Calculated properties

Calculations on Pt2Pd3Si4 [P3m1] with BEEF-vdW yield a volume of 17 Å³/atom.

With OFR2, we obtain for tantalum monophosphide [I4$_{1}$md, No. 109] (uniaxial strain ε = +0.8% along [110]) a volume of 16 Å³/atom.

Calculations on monoclinic CBr4 [C2/c] (at 4 GPa) with r2SCAN+rVV10 yield a volume of 24 Å³/atom. When CBr4 (C2/c) at ambient pressure is measured, the volume is 31.88 Å³/atom (diffraction).

Calculations on Ga6Al2As5Sb3 [R3m] with DFT-PBEsol yield a volume of 25 Å³/atom.

With OFR2, we obtain for Sc$_{4}$CPb$_{2}$ [I4/mmm, No. 139] a volume of 21 Å³/atom.

With DFT-HSE06, we obtain for AgIn$_{5}$ [I4/mcm, No. 140] a volume of 25 Å³/atom.

Calculations on MgPb$_{3}$Se$_{2}$Te$_{2}$ [Cmmm, No. 65] with revTPSS yield a volume of 30 Å³/atom.

With SevenNet-l3i5 (machine-learned potential), we obtain for AgCNSe [Pnnm] a volume of 24 Å³/atom.

With r2SCAN+D3(BJ), we obtain for yttrium oxide iodide [R$\bar{3}$m, No. 166] a volume of 23 Å³/atom.

With OFR2, we obtain for L10 CoPt [P4/mmm, No. 123] (+1.5% (001) biaxial strain) a volume of 13 Å³/atom. Experimentally, unstrained CoPt (P4/mmm) has a volume of 13.34 Å³/atom (diffraction).

With MACE-MPA-0+D3(BJ) (machine-learned potential), we obtain for rock-salt YN [Fm-3m] a volume of 15 Å³/atom. Experimentally, it has a volume of 14.65 Å³/atom (diffraction).

With DFT-PBEsol, we obtain for Na$_{2}$Li$_{2}$RhO$_{4}$ [C2/m, No. 12] a volume of 11 Å³/atom.

With SevenNet-l3i5 (machine-learned potential), we obtain for LuInAl2O6 [P4/mmm] a volume of 10 Å³/atom.

Calculations on Nb$_{3}$MoN$_{4}$ [P$\bar{6}$m2, No. 187] (+1% (0001) biaxial strain) with DFT-PBEsol yield a volume of 10 Å³/atom.

Calculations on CdHg$_{4}$SeTe$_{4}$ [Imm2, No. 44] (-3% (001) biaxial strain) with MACE-MPA-0 (machine-learned potential) yield a volume of 35 Å³/atom.

Calculations on Ni$_{2}$Al$_{3}$ [I4/mmm, No. 139] (uniaxial strain ε = -1.2% along [100]) with PET-OMat-S (machine-learned potential) yield a volume of 13 Å³/atom.